CdCuZn2O4 (space group P2/m), at 8 GPa / DFT-r2SCAN / lattice parameter a 5.289 Å / cell length b 3.058 Å / unit cell dimension c 5.305 Å / mass density 7.520 g cm⁻³ / nearest-neighbor distance averaged over all atoms 2.038 Å / shortest O–neighbor distance in the first coordination shell 1.951 Å
tetragonal Ag1 Sr5 (space group P4/mmm), (100) biaxial strain, ε∥ = +2%, ε⊥ = 0 / HISS / theoretical E_gap 0.0 eV
tetragonal Co5 Fe1 Ga4 (space group P4/mmm), under biaxial strain of -0.8% in the (100) plane / DFT-PBEsol / unit cell dimension c 14.03 Å / mass density 9.226 g cm⁻³ / nearest-neighbor distance averaged over all atoms 2.444 Å / shortest Fe–neighbor distance in the first coordination shell 2.415 Å / maximum distance from Fe to its first-shell neighbors 2.415 Å / εzz (z normal to the (100) plane) 1.131 %
trigonal Al3 As1 Ga5 N7 (space group P3m1) / DFT-HSE06 (remark: doubtful: it includes the strain energy of another functional's geometry) / formation energy from the elements -0.7 eV/atom
trigonal Ni5 Rh4 Ru1 (space group P3m1) / DFT-r2SCAN (remark: doubtful) / formation energy from the elements 0.1 eV/atom
tetragonal Nb5 V2 (space group I4/mmm), (001) biaxial strain, ε∥ = -3.6%, ε⊥ = 0 / SevenNet-l3i5 (machine-learned potential) / strain energy Es 44.20 meV atom⁻¹ / mean in-plane stress σ∥ (positive = tensile) -12.69 GPa
Sn2S3Se (space group C2/m) / rev-vdW-DF2 / V/N 24 Å^3/atom
monoclinic Ru1 Se4 (space group C2/m), under biaxial strain of -1.5% in the (001) plane / rev-vdW-DF2 / density of states within about 0.2 eV of the Fermi energy 0.325 states/eV per atom / strain energy Es 4.392 meV atom⁻¹ / mean in-plane stress σ∥ (positive = tensile) -2.175 GPa
KAg3CdC6N6 (space group P312) / DFT-r2SCAN (remark: doubtful: it relaxed to a cell whose proportions differ from the given one's by over 8%) / me* 0.57 m₀
tetragonal C1 O2 (space group P42/mnm), relaxed from P41212 / DFT (LDA) / bulk elastic modulus 15 GPa [observed: C1 O2 (Pa-3): bulk modulus 8 GPa (from measured speeds of sound)]
hexagonal As4 Cs1 N3 O6 (space group P6/mmm), shear strain of +1.8% between the [1-100] and [11-20] directions / mBJ (remark: doubtful) / reciprocal of the direction-averaged inverse hole effective mass 2.774 m₀
orthorhombic O1 S8 (space group Pca21), at a pressure of 4 GPa / r²SCAN+D3(BJ) / lattice parameter a 12.35 Å / cell length b 7.642 Å / unit cell dimension c 7.344 Å / mass density 2.611 g cm⁻³ / nearest-neighbor distance averaged over all atoms 1.886 Å / shortest S–neighbor distance in the first coordination shell 1.483 Å [observed: O1 S8 (Pca21): a = 13.197, b = 7.973, c = 8.096 Å (diffraction, on the paper's own axes); O1 S8 (Pca21) at ambient pressure: density 2.13 g/cm³]
Ca3Fe2PbO9 (space group P-3m1) / DFT-HSE06 / magnetization M 0.4 μB/atom
monoclinic Ba1 Ga4 Sr1 (space group P2/m) / SevenNet-0 (machine-learned potential) / V/N 28 Å^3/atom
Cs2PbF6 (space group Fm-3m) / evGW@r²SCAN / theoretical minimum direct band gap 8.663 eV
orthorhombic Ge2 N2 O1 (space group Cmc21), shear strain of +3.38% between the [100] and [010] directions / DFT (LDA) (remark: doubtful) / reciprocal of the direction-averaged inverse hole effective mass 1.497 m₀